At the PBE0 level, SnZrPbBaO6 [F-43m] shows a calculated VBM–CBM gap of 5.2 eV. At the PBE level, silver chromium disulfide [R3m] shows a calculated VBM–CBM gap of 0.9 eV. According to LDA, GaAl2P3 [Cc] (+3.6% biaxial strain in the (010) plane, other dimensions held) has a calculated VBM–CBM gap of 1.5 eV. At the GW (G₀W₀@PBEsol) level, ZrHf2O6 [Immm] shows a calculated VBM–CBM gap of 5.1 eV. According to PBE0, Mn2P2S3Se3 [Cm] (-1% (001) biaxial strain) (remark: doubtful: the step to a band edge, which was taken from another method's bands, may not hold here) has a calculated VBM–CBM gap of 3.0 eV. According to PBEsol, SnSi4C5 [Cm] (uniaxial [010] strain of +0.5%) has a calculated VBM–CBM gap of 1.0 eV. Experiment gives BiI (C2/m) a band gap of 0.09 eV (ARPES). According to GW (G₀W₀@PBE), beta-bismuth monoiodide (remark: doubtful: the step to a band edge, which was taken from another method's bands, may not hold here) has a calculated VBM–CBM gap of 1.4 eV. At the PW91 level, Bi2MnSr [I-4m2] shows a calculated VBM–CBM gap of 0.0 eV. According to HSE06, AuSbO2 [R-3m] has a calculated VBM–CBM gap of 0.0 eV. At the SCAN level, ZrTa2HfSi4 [Pmm2] (+3% (001) biaxial strain) shows a calculated VBM–CBM gap of 0.0 eV. As measured, unstrained NaNbO3 (Pbcm) has a band gap of 3.4 eV (photoconductivity). According to HSE06@PBE, ilmenite-type sodium niobium oxide (uniaxial ε_[11-20] = +2%, ε_⊥ = 0) has a calculated VBM–CBM gap of 5.9 eV. According to rev-vdW-DF2, Ge3S4Se2 [P-3m1] has a calculated VBM–CBM gap of 0.0 eV. Experimentally, GaP (F-43m) has a band gap of 2.3 eV (p-type). At the GW (G₀W₀@PBE) level, gallium(III) phosphide shows a calculated VBM–CBM gap of 2.3 eV. According to PBEsol, Ti2WAl5 [Pmm2] has a calculated VBM–CBM gap of 0.0 eV. At the HSE06@PBE level, Zn3S2Se [C222] (uniaxial ε_[010] = +2.4%, ε_⊥ = 0) shows a calculated VBM–CBM gap of 1.8 eV. According to HSE03, GaAlN2 [P3m1] has a calculated VBM–CBM gap of 4.0 eV. At the LDA level, ZnPd [Pm-3m] (lattice parameters set to AuZn values) shows a calculated VBM–CBM gap of 0.0 eV. At the HSEsol level, Al8As7Sb [Pm] (uniaxial [010] strain of +1.2%) shows a calculated VBM–CBM gap of 1.9 eV. In experiments on AgCuIn2Se4 (alloy, I-42d), the band gap is 1.14 eV (film, optical absorption). At the PBEsol+D3(BJ) level, AgCuIn2Se4 [Ama2] shows a calculated VBM–CBM gap of 0.0 eV. According to vdW-DF, lithium beryllium silicate [C2221] has a calculated VBM–CBM gap of 6.1 eV. According to revPBE, Al2AsSb [P3m1] (+2% (0001) biaxial strain) has a calculated VBM–CBM gap of 0.2 eV. According to PBE, NiPd3Ge2Si2 [Pm] (+1% (001) biaxial strain) has a calculated VBM–CBM gap of 0.0 eV. According to HSE06@PBE, Si2GeO6 [C222] (+1% biaxial strain in the (001) plane) has a calculated VBM–CBM gap of 6.7 eV. At the HSE06 level, Al2ScInN4 [P3m1] shows a calculated VBM–CBM gap of 2.6 eV.